DFT results

* sodium magnesium fluoride (Pnma, orthorhombic), under uniaxial strain of +1.5% in the [100] direction: PBE+D3 V/N 11.9 A^3/atom [observed: unstrained NaMgF3 (Pnma): volume 11.18 Å³/atom (150 K, diffraction)]
* TaNbCN (R3m, rhombohedral): SevenNet-0 (machine-learned potential) V/N 11.2 A^3/atom
* GeSi5C6 (Cm, monoclinic): PET-OMAD-S+D3(BJ) (machine-learned potential) V/N 10.4 A^3/atom
* Rb2ClBr (P4/mmm, tetragonal), -1.5% equibiaxial strain in (001): PET-OMAD-S (machine-learned potential) V/N 30.8 A^3/atom
* zinc-blende gallium nitride (F-43m, cubic): PBEsol V/N 11.8 A^3/atom [observed: GaN (P63mc): volume 11.52 Å³/atom (diffraction)]
* Ge7Si5 (R3, rhombohedral): PBEsol V/N 21.5 A^3/atom
* zinc-blende scandium nitride (F-43m, cubic), under 4.5 GPa pressure: PBE V/N 14.2 A^3/atom [observed: ScN (Fm-3m) at ambient pressure: volume 10.94 Å³/atom (diffraction)]
* Pb3Ti2SnO9 (Pm, monoclinic), under uniaxial strain of +0.8% in the [010] direction: PBE V/N 14.6 A^3/atom
* CdZn4S5 (R3m, rhombohedral), +1.2% equibiaxial strain in (10-10): MACE-MPA-0 (machine-learned potential) V/N 21.6 A^3/atom
* half-Heusler TiRuSb (F-43m, cubic): PBEsol V/N 18.8 A^3/atom
* sellaite (magnesium fluoride), under uniaxial strain of +1.6% in the [110] direction: PBE V/N 11.4 A^3/atom [observed: unstrained MgF2 (P42/mnm): volume 10.87 Å³/atom (diffraction)]
* CaAgGe (P-62m), +0.5% biaxial strain in the (0001) plane: PBE V/N 22.1 A^3/atom
* TiMoS3Se (P3m1, trigonal), +0.75% equibiaxial strain in (0001): rev-vdW-DF2 V/N 19.2 A^3/atom
* Ta2Ga3 (P4/m, tetragonal): BLYP V/N 17.3 A^3/atom
* YRu2Si2 (I4/mmm, tetragonal), under 12 GPa pressure: RPBE V/N 15.9 A^3/atom
* Mg2CdZn3O6 (P3m1, trigonal), +1% equibiaxial strain in (0001): MACE-MPA-0 (machine-learned potential) V/N 13.1 A^3/atom